crystal, symmetry, system, lab value, method, result
AgSb2F12 (silver(II) hexafluoroantimonate), P-1, -, -, r2SCAN+D3(BJ), distance from Ag to its farthest first-shell neighbor 2.136 Å
Er2SbSe, R-3m, in the Sc2SbSe lattice, -, HSE06 hybrid DFT, theoretical band gap 0.00 eV
Ba2Zn2GeSn, P-6m2, -, -, DFT (PBEsol), volume 28.7 Å³/atom
C8H6Cl2N2, Pca2_1, -, "volume = 11.31 Å³/atom (293 K, diffraction)", HSE06+D3, volume 11.5 Å³/atom